{"compound": "ceria (CeO2)", "space_group": "Fm-3m, cubic", "system": "(1 1 1) facet, film thickness 12.5 Å", "lab value": "CeO2 (Fm-3m): ionisation energy 7.55 eV (film, (111) face, photoelectron spectroscopy)", "method": "r2SCAN+SOC", "IP [eV]": 6.55}
{"compound": "intermetallic Fe3CoPtNi(1 1 0) slab", "space_group": "P4mm, tetragonal", "system": "film thickness 5.6 Å", "method": "GGA-PBEsol", "remark": "doubtful", "spin polarization near EF [%]": -50.57}
{"compound": "titanium zirconium molybdenum telluride (Ti2ZrMoTe8)", "space_group": "P2/m, monoclinic", "method": "rVV10", "remark": "not the ground state", "cell volume per atom [A^3/atom]": 28.4}
{"compound": "ordered ZnGeAs0.5Sb1.5", "space_group": "C2, monoclinic", "method": "r²SCAN", "calculated density [g cm⁻³]": 5.520, "mean NN distance [Å]": 2.528, "cell length a [Å]": 13.31, "lattice parameter b [Å]": 6.023, "c-axis lattice parameter [Å]": 6.003, "interaxial angle β in the conventional cell [deg]": 116.4}
{"compound": "ordered Hf1.5Zr0.5TiNi", "space_group": "I4mm, tetragonal", "method": "PET-OMat-S (machine-learned potential)", "VRH shear modulus G [GPa]": 39.88, "E_Hill [GPa]": 107.5, "highest phonon frequency at q = 0 for the cell used in the calculation [cm^-1]": 230.8, "energy relative to the composition-weighted average of Hf2TiNi and Zr2TiNi in their P4/mmm forms [meV/atom]": -0.738, "Poisson's ratio (Hill)": 0.348, "vL (polycrystal) [km/s]": 4.188}
{"compound": "manganese nickel phosphide (MnNiP)", "space_group": "P-62m, hexagonal", "method": "r2SCAN+rVV10", "density of states N(E) averaged over approximately EF ± 0.4 eV [states/eV per atom]": 0.564, "spin polarization near EF [%]": -22.79, "max. atomic spin moment ms [μB]": 2.956}
{"compound": "La2YNi2B2N3", "space_group": "I4/mmm", "system": "C substituting for N (next to 1 B), 1 in 15", "method": "r²SCAN", "cell length a [Å]": 3.692, "c-axis lattice parameter [Å]": 19.70, "average distance from the impurity site to its closest neighbour [Å]": 1.500, "ΔV_atom/V_atom [%]": 0.525}
{"compound": "ordered Hf0.25Zr0.25Ti0.5N", "space_group": "P4mm, tetragonal", "system": "Pb incorporated on the Ti sublattice (site 2 of 2), 1/8 substitution", "method": "AM05", "remark": "doubtful: it includes the strain energy of another functional's geometry", "substitution energy E_sub [eV]": 7.58}
{"compound": "intermetallic MoFe2Co2", "space_group": "P-1, triclinic", "method": "r²SCAN", "bulk modulus [GPa]": 199}
{"compound": "intermetallic Ca2Bi3(0 1 0) slab", "space_group": "C2/m, monoclinic", "system": "film thickness 9.0 Å", "method": "r²SCAN", "WF [eV]": 2.17}
{"compound": "cerium sulfide (CeS2)", "space_group": "P4/nmm, tetragonal", "system": "(1 0 0) facet, film thickness 12.0 Å", "method": "BEEF-vdW", "remark": "doubtful: it includes the strain energy of another functional's geometry", "surface energy γ [J/m^2]": 0.33}
{"compound": "Rh2NiZn3", "space_group": "P4/mmm", "method": "r²SCAN", "cell volume per atom [A^3/atom]": 12.8}